Calculated properties

LaVO4 (lanthanum orthovanadate) (I41/a, tetragonal); r2SCAN; cell volume per atom 13 Å3/atom [experiment: LaVO4 (P21/c): volume = 13.90 Å³/atom (293 K, diffraction)]
ScSi2 (scandium disilicide) (Cmcm, orthorhombic); HSEsol; cell volume per atom 16 Å3/atom [experiment: ScSi2 (P6/mmm): volume = 15.02 Å³/atom (diffraction)]
K2AgSb (Cmcm), -2.25% uniaxial strain along [100]; vdW-DF3-opt1; cell volume per atom 32 Å3/atom [experiment: unstrained K2AgSb (C2221): volume = 33.97 Å³/atom (diffraction)]
Ca2PF (Pmmn), +3% biaxial strain in the (001) plane; rVV10; cell volume per atom 22 Å3/atom
In5P2As2Sb (Cm), +1.6% uniaxial strain along [100]; optPBE-vdW; cell volume per atom 30 Å3/atom
Ge2PtS6 (C2/m, monoclinic); rVV10; cell volume per atom 20 Å3/atom
In4IrPdLa2 (Amm2, orthorhombic); PBEsol; cell volume per atom 23 Å3/atom
Cs2PbCl2At2 (I4/mmm); BEEF-vdW; cell volume per atom 49 Å3/atom
K2Ca2PAs (P4mm); r2SCAN; cell volume per atom 32 Å3/atom
YLaP2 (P4/mmm, tetragonal); PBEsol; cell volume per atom 24 Å3/atom
AgLaSb2 (P4/nmm, tetragonal); r²SCAN+SOC; cell volume per atom 27 Å3/atom
Pb2Ge3C (Cm); LDA; cell volume per atom 22 Å3/atom
HfCa4Ge3O12 (P-1, triclinic); PBEsol; cell volume per atom 11 Å3/atom
RuIr2Ba (R3m, rhombohedral); MACE-MPA-0 (machine-learned potential); cell volume per atom 24 Å3/atom
Sc2CH2 (P-3m1, trigonal), +1% biaxial strain in the (0001) plane; rMS-RPBEl; cell volume per atom 11 Å3/atom
AsSAt (P21/m); HSE03; cell volume per atom 34 Å3/atom
AlB2-type yttrium diboride (P6/mmm, hexagonal); PBEsol; cell volume per atom 12 Å3/atom [experiment: volume = 12.12 Å³/atom (diffraction)]
PbSi3Ge4 (R3m, rhombohedral), -0.75% biaxial strain in the (0001) plane; r2SCAN; cell volume per atom 23 Å3/atom
AlTi2C MAX phase (P63/mmc, hexagonal); TM; cell volume per atom 14 Å3/atom
Ga5AsSb4 (R3m, rhombohedral); SG4; cell volume per atom 27 Å3/atom
Ti2Te5Se (Pm, monoclinic); r²SCAN+D3(BJ); cell volume per atom 26 Å3/atom
RuInCsH6 (P312, trigonal); HSE06; cell volume per atom 14 Å3/atom
VTaSc6O2 (Fm-3m, cubic); HSE06; cell volume per atom 18 Å3/atom
HfIn2 (P4/mmm); PBEsol; cell volume per atom 23 Å3/atom
PbK2Se2O8 (R-3m, rhombohedral), -1.6% biaxial strain in the (11-20) plane; PBEsol; cell volume per atom 15 Å3/atom
InSn3O (Pm-3m, cubic); GAM; cell volume per atom 24 Å3/atom
ZrSn2S5Se (P3m1); LDA; cell volume per atom 22 Å3/atom
Au2KRbC4 (P-4m2, tetragonal); r2SCAN; cell volume per atom 26 Å3/atom
antiperovskite Mn4N (Pm-3m), +0.5% uniaxial strain along [001]; HSE06; cell volume per atom 14 Å3/atom [experiment: unstrained Mn4N (Pm-3m): volume = 11.57 Å³/atom (diffraction)]
GaAu6Sr4Si (Fmm2, orthorhombic); r2SCAN; cell volume per atom 25 Å3/atom
GaIn4N2Sb3 (R3m, rhombohedral); MS0; cell volume per atom 25 Å3/atom
Cu5Au3 (Cmmm, orthorhombic), +2.4% biaxial strain in the (001) plane; r2SCAN; cell volume per atom 14 Å3/atom